Simulation summary

Q: What does GGA-PBEsol give for Sc3AlO in Pmmm (remark: without LO-TO splitting)?
A: The highest optical phonon frequency at Γ is 503 1/cm.

Q: What does r²SCAN give for AlB2-type scandium diboride in P6/mmm (+1.5% uniaxial strain along [0001])?
A: The DOS near EF (about ±0.2 eV) is 0.291 states/eV per atom, the ⟨vF⟩ is 6.254 10⁵ m/s, the E(ε) − E(0) is 2.730 meV per atom and the uniaxial stress (tension positive) is 5.621 GPa.

Q: What does GGA-PBEsol give for Ba2O8I3Br in C2?
A: The me* is 0.78 m₀.

Task: estimate the r²SCAN result for Ga5Al2SbAs6 in R3m.
Answer: D_calc 4.888 g/cm^3, mean nearest-neighbour distance 2.466 Å, lattice constant a 4.058 Å, unit-cell parameter c 69.58 Å and ⟨d⟩ from the Sb site to its 4 NNs 2.576 Å

Q: What does HSE give for TaNb2V2Mo in Cmmm?
A: The cell volume per atom is 15.9 Å^3/atom.

Q: What does r²SCAN give for TiCuB in P-3m1 (on the lattice of TiAuB)?
A: The calculated band gap Eg is 0.00 eV.

Q: What does r²SCAN give for Mg2CdZnSe4 in I-42m (remark: without LO-TO splitting)?
A: The highest optical phonon frequency at Γ is 292 1/cm.

Task: estimate the WC result for MgCd2P2 in P-3m1.
Answer: calculated band gap Eg 0.30 eV

Q: What does HISS give for ScNbMoGa in P4mm (-0.5% biaxial strain in the (110) plane) (remark: without LO-TO splitting)?
A: The highest optical phonon frequency at Γ is 296 1/cm.

Q: What does HISS give for BaSrCu4 in Immm?
A: The DOS near EF (about ±0.2 eV) is 0.323 states/eV per atom.

Task: estimate the PET-MAD-S 1.6 (machine-learned potential) result for MgYCuP2 in P3m1.
Answer: wavenumber of the lowest-lying optical phonon at the Brillouin zone centre (negative if imaginary) 89.90 1/cm, lattice thermal conductivity at 300 K, averaged over x, y and z 2.447 W/(m·K), in-plane (⊥ c) lattice thermal conductivity at 300 K 2.885 W/(m·K), lattice thermal conductivity in the c direction at 300 K 1.572 W/(m·K) and average lattice thermal conductivity of the isotopically pure crystal at 300 K 2.471 W/(m·K)

Task: estimate the SG4 result for Hf8Pd in I4/mmm.
Answer: cell volume per atom 20.7 Å^3/atom

Task: estimate the r²SCAN result for KNaNb2O6 (KNN) in R3m (remark: doubtful: the cell and its end members may not have kept one structure).
Answer: ΔH_mix relative to KNbO3 (R3m) and NaNbO3 (R3m) 3.034 meV per atom

Q: What does HSE give for Ta5Mo in Cmmm?
A: The enthalpy of formation is -0.08 eV/atom.

Task: estimate the LDA result for TiTe2S in P21/m (remark: doubtful: it includes the strain energy of another functional's geometry).
Answer: ΔH_mix relative to TiS3 (P21/m) and TiTe3 (P21/m) -9.540 meV per atom

Task: estimate the GGA-PBEsol result for In3Ga2B2P7 in R3m.
Answer: polycrystalline shear modulus in the Voigt-Reuss-Hill approximation 40.31 GPa, aggregate Young's modulus Y (VRH) 104.0 GPa, elastic tensor component C11 122.4 GPa, elastic tensor component C12 58.40 GPa, elastic tensor component C13 47.96 GPa and elastic tensor component C33 201.1 GPa

Q: What does SevenNet-0 (machine-learned potential) give for CuGePO in R3m?
A: The enthalpy of formation is -0.44 eV/atom.

Task: estimate the PBEsol+SOC result for InAl3PSb3 in R3m (remark: doubtful: the gap is so narrow that the bands may be crossed or inverted).
Answer: calculated lowest direct bandgap 0.064 eV

Task: estimate the HSE result for Mn2N (dimanganese nitride) in P63/mmc (+2.4% biaxial strain in the (0001) plane).
Answer: calculated band gap Eg 0.00 eV

Task: estimate the HSE result for chalcopyrite magnesium germanium arsenide.
Answer: lattice constant a 5.967 Å, unit-cell parameter c 11.11 Å, D_calc 4.144 g/cm^3, mean nearest-neighbour distance 2.483 Å and average bond length from Mg to its 4 closest atoms 2.620 Å

Q: What does optB88-vdW give for CaAgP in P63/mmc?
A: The calculated band gap Eg is 0.15 eV.

Q: What does r²SCAN give for Ga4N3As in P3m1 (-1.5% uniaxial strain along [1-100])?
A: The wavenumber of the lowest-lying optical phonon at the Brillouin zone centre (negative if imaginary) is 57.53 1/cm.

Q: What does HSE give for Cu3In in I4/mmm?
A: The DOS near EF (about ±0.2 eV) is 0.234 states/eV per atom and the ⟨vF⟩ is 14.64 10⁵ m/s.

Q: What does PBEsol on HSE06 bands + SOC give for GaAl2P3 in P3m1 (-0.8% uniaxial strain along [0001])?
A: The spherically averaged electron mobility μn (300 K) is 440.5 cm²/Vs, the electron mobility μe in the loading direction at T = 300 K is 406.8 cm²/Vs, the average μe perpendicular to the stress direction at T = 300 K is 457.4 cm²/Vs and the hole mobility at 300 K averaged over x, y and z is 174.6 cm²/Vs.

Task: estimate the PET-MAD-S 1.6+D3(BJ) (machine-learned potential) result for Hg4SeTe3 in Pmm2.
Answer: polycrystalline shear modulus in the Voigt-Reuss-Hill approximation 10.84 GPa, aggregate Young's modulus Y (VRH) 29.95 GPa, Poisson's ratio νH in the Hill approximation 0.382, longitudinal wave speed cL in a polycrystal 2.686 km/s, speed of sound (shear waves, polycrystal) 1.175 km/s and θD^el 122.6 K

Q: What does r²SCAN give for LiIrSe2 in R-3m (+1.5% biaxial strain in the (11-20) plane)?
A: The unit-cell parameter c is 18.47 Å, the D_calc is 7.787 g/cm^3, the mean nearest-neighbour distance is 2.594 Å, the min. Li–1NN distance is 2.820 Å, the maximum first-shell Li–neighbour separation r_max is 2.867 Å and the relative change in the (11-20) interplanar spacing is -0.852 %.

Task: estimate the GGA-PBEsol result for Ti3Al in P63/mmc.
Answer: cell volume per atom 16.1 Å^3/atom
Experimentally, Ti3Al (P63/mmc) has a volume of 16.72 Å³/atom (300 K, diffraction).

Task: estimate the PET-OMAD-S+D3(BJ) (machine-learned potential) result for HgCd3SeTe3 in P3m1.
Answer: enthalpy of formation -0.25 eV/atom

Q: What does GGA-PBEsol give for Sr2MnSnO6 in I4/m (remark: without LO-TO splitting)?
A: The highest optical phonon frequency at Γ is 757 1/cm.

Q: What does LDA give for CaZrF6 (calcium hexafluorozirconate) in R-3 (remark: doubtful: the cells may differ in a second way, such as a distortion that only some of them made, so their differences needn't come from the stated change)?
A: The calculated lowest direct bandgap is 7.186 eV.

Task: estimate the MACE-MPA-0 (machine-learned potential) result for Zr2VCr in R-3m (on the lattice of Zr2VMo).
Answer: highest zone-center phonon frequency of the computed cell 165.3 1/cm

Q: What does HSE give for CrSn2 in I4/mmm?
A: The enthalpy of formation is 0.77 eV/atom.